{"compound": "Fe2GeS2Se", "space_group": "Pc, No. 7", "system": "-0.8% uniaxial strain along [001]", "method": "PBEsol", "longest S–neighbour distance in the first coordination sphere [Å]": 2.372, "average transverse strain [%]": 0.126}
{"compound": "TiZrS4", "space_group": "P-3m1", "system": "+2.4% biaxial strain in the (0001) plane", "method": "PBE+D3(BJ)", "volume [A^3/atom]": 20.6}
{"compound": "TiSiC2", "space_group": "P3m1, No. 156", "method": "PET-MAD-S 1.6 (machine-learned potential)", "remark": "without LO-TO splitting", "highest optical phonon frequency at Γ [cm⁻¹]": 870}
{"compound": "FeNiN", "space_group": "P4/mmm, No. 123", "system": "+1.5% biaxial strain in the (001) plane, other dimensions held", "method": "r2SCAN", "electronic density of states near the Fermi level (within about 0.2 eV) [states/eV per atom]": 0.606, "mean Fermi velocity ⟨v_F⟩ [10⁵ m/s]": 3.006, "spin polarisation in the vicinity of the Fermi level [%]": -16.94, "highest spin moment of any atom [μB]": 2.940}
{"compound": "W2As3", "space_group": "C2/m, No. 12", "method": "PBE", "a [Å]": 13.48, "lattice constant b [Å]": 3.308, "lattice parameter c [Å]": 9.687, "D_calc [g/cm³]": 11.09, "avg. NN distance r_NN [Å]": 2.541, "conventional-cell β [deg]": 124.8, "experimental value": "a = 13.322, b = 3.277, c = 9.593 Å (295 K, powder XRD, on the paper's own axes)"}
{"compound": "nickel oxide", "space_group": "R-3m, No. 166", "system": "+1% biaxial strain in the (0001) plane", "method": "PBEsol", "calculated band gap E_g [eV]": 0.71, "experimental value": "unstrained NiO (R-3m): band gap 3.5 eV (4 K, optical reflectivity)"}
{"compound": "corundum-type In2O3", "space_group": "R-3c", "system": "-1.5% uniaxial strain along [0001]", "method": "PBEsol", "calculated band gap E_g [eV]": 1.15, "experimental value": "unstrained In2O3 (corundum (α), R-3c): optical gap 3.7 eV"}
{"compound": "SnGe2Si3N8", "space_group": "Pm", "system": "+2% uniaxial strain along [001]", "method": "HSE06@PBE", "calculated direct band gap [eV]": 3.635}